DFT results

In experiments on BAs (F-43m), the band gap is 1.82 eV (cubic (zinc blende), single crystal, 300 K, UV-visible absorption). SCAN+rVV10 gives cubic boron arsenide in #216 a computed largest energy gap near the Fermi level of 1.389 eV and a computed HOMO-LUMO energy gap ΔEHL of 1.389 eV.

DFT-HSE06 gives In6AlSb7 in I-4m2 a computed largest energy gap near the Fermi level of 0.486 eV and a computed HOMO-LUMO energy gap ΔEHL of 0.486 eV.

DFT-HSE06 predicts that N at the O position in cubic Ni₃Sb₄O₆F₆ in #217 (sublattice concentration 1/12) (remark: not the ground state) has a computed largest energy gap near the Fermi level of 1.632 eV, a computed HOMO-LUMO energy gap ΔEHL of 1.632 eV and a maximum local spin moment of 1.797 Bohr magnetons.

DFT-PBEsol predicts that pyrite-type SiN₂ has a computed largest energy gap near the Fermi level of 5.090 eV and a computed HOMO-LUMO energy gap ΔEHL of 5.090 eV.

Measurements on Ag2SnSe3 (phase not stated) find a band gap of 0.81 eV (293 K, photoelectric measurements). DFT-PBEsol predicts that orthorhombic Ag₂SnSe₃ in #43 has a computed largest energy gap near the Fermi level of 0.376 eV.

DFT-PBEsol gives a neutral Cs vacancy in orthorhombic CsNa₂As in #59 (32 atoms/cell) a computed largest energy gap near the Fermi level of 0.256 eV and a computed HOMO-LUMO energy gap ΔEHL of 0.000 eV.

HISS predicts that neutral interstitial O in orthorhombic ScNiNO in #47 (32 atoms/cell) has a computed largest energy gap near the Fermi level of 2.940 eV, a computed HOMO-LUMO energy gap ΔEHL of 2.940 eV, a net magnetic moment of the simulation cell (spin only) of 0.000 Bohr magnetons and a maximum local spin moment of 1.695 Bohr magnetons.

DFT-HSE06 predicts that a neutral interstitial F atom in rhombohedral FrRb₂Ag₃As₂ in #166 (32 atoms/cell) has a computed largest energy gap near the Fermi level of 1.113 eV and a computed HOMO-LUMO energy gap ΔEHL of 0.000 eV.

Experiment gives MgTa2O6 (P42/mnm) an optical gap of 4.28 eV (at an unstated temperature, from the absorption edge in transmission, on a single crystal). r²SCAN+rVV10 predicts that trirutile magnesium tantalate has a computed largest energy gap near the Fermi level of 3.363 eV and a computed HOMO-LUMO energy gap ΔEHL of 3.363 eV.

DFT-HSE06 predicts that Sb substituting for P in a sheet of YPSe4 (1 in 6) has a computed largest energy gap near the Fermi level of 2.279 eV and a computed HOMO-LUMO energy gap ΔEHL of 2.279 eV.

In the lab, Mg0.25Zn0.75O (alloy, wurtzite, P63mc) shows a band gap of 3.8 eV (film, 300 K, optical absorption). DFT-r2SCAN gives a neutral O vacancy (next to 1 Mg and 5 Zn) in orthorhombic ordered Mg₀.₂₅Zn₀.₇₅O in #65 (32 atoms/cell) a computed largest energy gap near the Fermi level of 1.780 eV and a computed HOMO-LUMO energy gap ΔEHL of 1.780 eV.

DFT-HSE06 gives neutral interstitial Se in orthorhombic ordered Sn₀.₁₂₅Ge₀.₈₇₅Se₀.₈₇₅Te₀.₁₂₅ in #25 (32 atoms/cell) a computed largest energy gap near the Fermi level of 0.421 eV and a computed HOMO-LUMO energy gap ΔEHL of 0.421 eV.

DFT-PBEsol gives a neutral Mg vacancy in trigonal ordered Mg₀.₂₅Cd₀.₅Hg₀.₂₅S in #156 (32 atoms/cell) (remark: doubtful: the moment doesn't fit the electron count, so bands are partly filled on this k-mesh) a computed largest energy gap near the Fermi level of 0.827 eV and a computed HOMO-LUMO energy gap ΔEHL of 0.000 eV.

PBE0 gives Ra at the Cs position in trigonal cesium nitrite (CsNO₂) in #152 (sublattice concentration 1/9) a computed largest energy gap near the Fermi level of 2.986 eV, a computed HOMO-LUMO energy gap ΔEHL of 0.737 eV, a net magnetic moment of the simulation cell (spin only) of 1 Bohr magnetons and a maximum local spin moment of 0.206 Bohr magnetons.

Experiment gives undoped TeO3 (VF3-type rhombohedral (phase I, beta-TeO3), R-3c) a band gap of 3.25 eV (powder). MS0 predicts that Mn substituting for Te in TeO3 in R-3c (12.5% Mn) has a computed largest energy gap near the Fermi level of 1.330 eV and a computed HOMO-LUMO energy gap ΔEHL of 0.000 eV.

DFT (LDA) predicts that Zn at the Mg position in monoclinic Mg₂TeO₅ in #15 (sublattice concentration 1/12) has a computed largest energy gap near the Fermi level of 2.478 eV and a computed HOMO-LUMO energy gap ΔEHL of 2.478 eV.

As measured, In0.5Al0.5P (alloy, F-43m) has a smallest direct gap of 2.61 eV (film, 6e+17 carriers per cm³, p-type cladding layer in laser structure, photoreflectance). DSH predicts that monoclinic ordered In₀.₅Al₀.₅P in #8 has a computed largest energy gap near the Fermi level of 2.457 eV and a computed HOMO-LUMO energy gap ΔEHL of 2.457 eV.

PBEsol+D3 predicts that Ga at the Cd position (next to 4 Se) in trigonal Cd₃Se₂Te in #157 (sublattice concentration 1/18) (remark: doubtful) has a computed largest energy gap near the Fermi level of 0.227 eV.

DFT-HSE06 predicts that monoclinic GaB₅P₆ in #8 has a computed largest energy gap near the Fermi level of 0.870 eV and a computed HOMO-LUMO energy gap ΔEHL of 0.870 eV.

DFT-HSE06 predicts that Ge at the N position (5-fold site) in orthorhombic CsLi₂H₆N₃ in #63 (sublattice concentration 1/12) has a computed largest energy gap near the Fermi level of 1.945 eV, a computed HOMO-LUMO energy gap ΔEHL of 1.945 eV, a net magnetic moment of the simulation cell (spin only) of 1 Bohr magnetons and a maximum local spin moment of 0.341 Bohr magnetons.

In experiments on undoped ZnMoO4 (wolframite, P2/c), the band gap is 3.22 eV. DD-r²SCANH gives W at the Mo position in β-zinc molybdate (sublattice concentration 1/4) a computed largest energy gap near the Fermi level of 4.143 eV and a computed HOMO-LUMO energy gap ΔEHL of 4.143 eV.

DFT-HSE06 gives Se at the N position (site 2 of 2) in wurtzite-derived beryllium silicon nitride (sublattice concentration 1/32) a computed largest energy gap near the Fermi level of 3.466 eV, a computed HOMO-LUMO energy gap ΔEHL of 2.117 eV, a net magnetic moment of the simulation cell (spin only) of 1 Bohr magnetons and a maximum local spin moment of 0.106 Bohr magnetons.

DFT-HSE06 predicts that Cl at the S position (site 6 of 6) in trigonal MgPb₃Sn₂S₆ in #156 (sublattice concentration 1/18) (remark: doubtful: the cells may differ in a second way, such as a distortion that only some of them made, so their differences needn't come from the stated change) has a computed largest energy gap near the Fermi level of 0.393 eV and a computed HOMO-LUMO energy gap ΔEHL of 0.000 eV.

AM05 predicts that S at the O position (site 3 of 3) in monoclinic La₃BiO₃ in #12 (16.7% S doping) has a computed largest energy gap near the Fermi level of 0.201 eV and a computed HOMO-LUMO energy gap ΔEHL of 0.201 eV.

In experiments on undoped LaHfNO2 (Pnma), the band gap is 3.35 eV. SCAN+rVV10 gives S at the N position in orthorhombic LaHfNO₂ in #24 (sublattice concentration 1/6) a computed largest energy gap near the Fermi level of 2.708 eV and a computed HOMO-LUMO energy gap ΔEHL of 0.000 eV.

r²SCAN+D3(BJ)-ATM predicts that tetragonal ordered In₀.₂Al₀.₈P in #119 has a computed largest energy gap near the Fermi level of 1.849 eV and a computed HOMO-LUMO energy gap ΔEHL of 1.849 eV.

In experiments on Nb2O5 (phase not stated), the band gap is 3.41 eV. DFT-HSE06 predicts that monoclinic niobium pentoxide (Nb₂O₅) in #12 has a computed largest energy gap near the Fermi level of 4.145 eV and a computed HOMO-LUMO energy gap ΔEHL of 4.145 eV.

DFT-HSE06 gives Be at the Ga position (site 7 of 7) in triclinic Ga₇P₂As₃Sb₂ in #1 (sublattice concentration 1/14) a computed largest energy gap near the Fermi level of 0.713 eV and a computed HOMO-LUMO energy gap ΔEHL of 0.000 eV.

DFT-r2SCAN gives a neutral O vacancy (site 2 of 4) in monoclinic MgZrSi₂O₇ in #5 (33 atoms/cell) a computed largest energy gap near the Fermi level of 2.720 eV and a computed HOMO-LUMO energy gap ΔEHL of 2.720 eV.

DFT (LDA) gives neutral interstitial Se in monoclinic Ca₅MnSe₆ in #12 (36 atoms/cell) a computed largest energy gap near the Fermi level of 1.328 eV and a computed HOMO-LUMO energy gap ΔEHL of 1.328 eV.

Experiment gives undoped Zn2SiO4 (willemite, R-3) a band gap of 5.4 eV. DFT-HSE06 gives Br at the O position in zinc silicate-II (sublattice concentration 1/16) a computed largest energy gap near the Fermi level of 3.800 eV and a computed HOMO-LUMO energy gap ΔEHL of 0.000 eV.

DFT (LDA) gives a neutral Ag antisite on the Bi site in rhombohedral Ag₃Bi₃ZrS₈ in #166 (30 atoms/cell) a computed largest energy gap near the Fermi level of 0.561 eV and a computed HOMO-LUMO energy gap ΔEHL of 0.000 eV.